{"compound": "elemental sulfur", "space_group": "P3221, no. 154", "system": "+3% axial strain in the [1-100] direction", "method": "PET-MAD-S 1.6+D3(BJ) (machine-learned potential)", "atomic volume [Å³ per atom]": 25, "lab value": "unstrained S (Fddd): volume 26.15 Å³/atom (293 K, diffraction)"}
{"compound": "In2Ga6Te3Se5", "space_group": "P3m1, no. 156", "system": "P = 0.5 GPa", "method": "LDA", "remark": "doubtful: the gap is so narrow that the bands may be inverted", "m_h* (harmonic average over directions) [mₑ]": 0.108}
{"compound": "8H-carborundum", "space_group": "P63mc, no. 186", "system": "(10-10) biaxial strain, ε = -0.8%", "method": "PBEsol", "CBM effective mass [mₑ]": 0.37, "lab value": "unstrained SiC (phase not stated): electron mass 0.6 m_e"}
{"compound": "tantalum heminitride", "space_group": "P-3m1, no. 164", "method": "r²SCAN+rVV10", "electronic DOS in a window of about ±0.2 eV centered on the Fermi energy [states/eV per atom]": 0.365, "mean magnitude of the group velocity on the Fermi surface [10⁵ m/s]": 6.802}
{"compound": "Ag2CuPb", "space_group": "P-6m2, no. 187", "system": "P = 4 GPa", "method": "LDA", "atomic volume [Å³ per atom]": 17}
{"compound": "lead scandium tantalum oxide", "space_group": "Amm2, no. 38", "method": "vdW-DF", "remark": "doubtful: it includes the strain energy of another functional's geometry", "heat of formation [eV/atom]": -2.6}
{"compound": "beta-zinc pyrovanadate", "space_group": "C2/m, no. 12", "method": "PET-OMAD-S (machine-learned potential)", "remark": "doubtful: it relaxed to a cell whose proportions differ from the given one's by over 8%", "atomic volume [Å³ per atom]": 12, "lab value": "volume 12.71 Å³/atom (diffraction)"}
{"compound": "ferrous telluride", "space_group": "Cmcm, no. 63", "method": "PBE", "magnetic moment [Bohr magnetons per atom]": 0.0}
{"compound": "W2MoSi6", "space_group": "C222, no. 21", "system": "(001) biaxial strain, ε_∥ = +1.5%, ε_⊥ = 0", "method": "MACE-MPA-0 (machine-learned potential)", "strain energy E_s [meV atom⁻¹]": 12.13, "mean in-plane normal stress in the tension-positive convention [GPa]": 9.147}
{"compound": "GaAlP2", "space_group": "P3m1", "system": "-0.8% uniaxial strain along [0001]", "method": "BLYP", "CBM effective mass [mₑ]": 0.13}
{"compound": "ZnZrH6", "space_group": "R-3m, no. 166", "system": "P = 20 GPa", "method": "PBEsol", "atomic volume [Å³ per atom]": 6}
{"compound": "Cd3ZnTe4", "space_group": "Cm, no. 8", "method": "PW91", "computed smallest valence-to-conduction band gap at the same k-point [eV]": 0.654}